DFT results

- Ca₂Au₂Pb (P4/mbm), (100) slab, 11.7 Å thin film: PBE workfunction 2.5 eV
- CaHfO2Te (I4mm): PBE formation enthalpy -2.6 eV atom⁻¹
- A15 V₃Al, Zn_Al center, 1 out of 8: TPSS (remark: doubtful: it includes the strain energy of another functional's geometry) substitution energy E_sub 0.7 eV
- RhCu₃Al₈ (C2), V_Cu (q = 0) center (next to 8 Al and 2 Cu), calculated in a cell of 36 atoms: LDA average DOS within approximately ±0.4 eV of the Fermi level 0.386 states/eV per atom
- PtPdGe₂ (Pmc2₁), (010) slab, 12.3 Å thin film: r2SCAN average DOS within approximately ±0.2 eV of the Fermi level 0.449 states/eV per atom
- InGaO₃ (Cm), V_Ga (q = 0) center (4-fold site), 30-atom simulation cell, with respect to the elemental phases: PBEsol energy of formation 8.8 eV
- MnFeNiPt₅ (Immm): PBEsol net magnetic moment μ 1.1 μB/atom
- β-InSe, two-dimensional crystal, 2-layer stack: WC electron affinity 4.7 eV [observed: InSe (layered, R3m): electron affinity 4.45 eV (few layers)]